First-principles data

Within r²SCAN, hexagonal Cs<sub>2</sub>Pd<sub>3</sub>Bi<sub>7</sub> (P6mm, hexagonal) is found to have a density of 7.85 g/cm³, an energy above competing phases of 15 meV/atom, a cohesive energy of 2.79 eV/atom and a states at Fermi level of 0.31 per eV per atom.
Within r²SCAN, hexagonal LiSc<sub>2</sub>Be<sub>3</sub>Si<sub>3</sub> (P6<sub>3</sub>/mcm, hexagonal) is found to have a bulk modulus of 81 GPa.
tetragonal NiZnSb (P4/nmm, tetragonal) (without spin polarization) was studied in r²SCAN, where its volume equals 16.6 Å³ per atom.
Within r²SCANh, tetragonal Rb<sub>2</sub>NbOCl<sub>5</sub> (I4mm, tetragonal) is found to have a calculated least direct gap of 3.15 eV, a density of 3.04 g/cm³ and an energy above competing phases of -3 meV/atom.
trigonal Cs<sub>2</sub>AgGaBr<sub>6</sub> (P-3m1, trigonal) was studied in HSEsol, where its volume equals 33.3 Å³ per atom.
trigonal RbFe(SO<sub>4</sub>)<sub>2</sub> (P-3, trigonal) was studied in r²SCAN+U, where its density equals 3.24 g/cm³.
A-site-ordered perovskite LaMn<sub>3</sub>Cr<sub>4</sub>O<sub>12</sub> was studied in r²SCAN, where its volume equals 10.1 Å³ per atom.
monoclinic Rb<sub>2</sub>FeCrBr<sub>6</sub> (P2/m, monoclinic) was studied in r²SCAN+U+rVV10, where its calculated least direct gap equals 1.07 eV.
Within r²SCAN+U, monoclinic Ba<sub>2</sub>Co<sub>2</sub>O<sub>5</sub> (Cc, monoclinic) is found to have a calculated least direct gap of 1.99 eV.
triclinic AgCuCl<sub>4</sub> (P-1, triclinic) was studied in r²SCAN+rVV10, where its magnetic moment equals 0.00 μB per atom.
Within r²SCAN, monoclinic Be<sub>2</sub>BPN<sub>4</sub> (Pc, monoclinic) is found to have a volume of 7.2 Å³ per atom.
K2Ti2O5 (C2/m) was studied in r²SCAN+rVV10, where its magnetic moment equals 0.00 μB per atom.
Within r²SCAN, monoclinic zinc tungsten oxide (ZnWO<sub>4</sub>) (C2/m, monoclinic) is found to have a formation energy of -2.11 eV per atom. Experimentally, ZnWO4 (monoclinic, P2/c) has a formation enthalpy of -1273.8 kJ/mol, or -2.2003 eV/atom (298 K).
Within HSE06, rhombohedral CoFe<sub>2</sub>CrO<sub>6</sub> (R3, rhombohedral) is found to have a volume of 9.6 Å³ per atom.
monoclinic tungsten(IV) oxide (WO<sub>2</sub>) (P2<sub>1</sub>, monoclinic) was studied in r²SCAN, on the structure from r²SCAN, where its electronic permittivity in r2SCAN equals 9.85.
ScIr2Al (Fm-3m) was studied in r²SCAN, where its volume equals 14.9 Å³ per atom.
Within r²SCAN, tetragonal Mn<sub>6</sub>Pt<sub>9</sub>Ga<sub>4</sub> (P4/mmm, tetragonal) is found to have a magnetic moment of 0.00 μB per atom.
tetragonal KCoO<sub>2</sub> (P4/nmm, tetragonal) was studied in r²SCAN+U (remark: the magnetic order is undecided), where its largest atomic moment equals 2.68 μB and its magnetisation equals 0.00 T.
Within r²SCAN linear response, rhombohedral CuFe<sub>2</sub>Cr<sub>3</sub>S<sub>8</sub> (R-3m, rhombohedral) (transition: Néel) is found to have a Curie-Weiss temperature by linear response of -586 K.
Within LDA, orthorhombic Lu<sub>3</sub>FeIr<sub>5</sub> (Imma, orthorhombic) is found to have a magnetic moment of 0.00 μB per atom.
Cu3Pd2O5 (P42/m) was studied in r²SCAN, where its density equals 7.04 g/cm³, its energy above competing phases equals 9 meV/atom and its cohesive energy equals 4.12 eV/atom.
Within r²SCAN+U fit to orders, Cs2Co3F12 (C2/m) (transition: Curie) is found to have a Curie-Weiss temperature by the fit to orders of -43 K.
Within r²SCAN+D4, hexagonal boron(III) chloride (BCl<sub>3</sub>) (P6<sub>3</sub>/m, hexagonal) is found to have a volume of 25.8 Å³ per atom. When it is measured, the volume is 26.21 Å³/atom (diffraction).
Ba2Cd (I4/mmm) was studied in r²SCAN+rVV10, where its density equals 4.66 g/cm³, its energy above competing phases equals -10 meV/atom, its cohesive energy equals 2.18 eV/atom and its states at Fermi level equals 1.04 per eV per atom.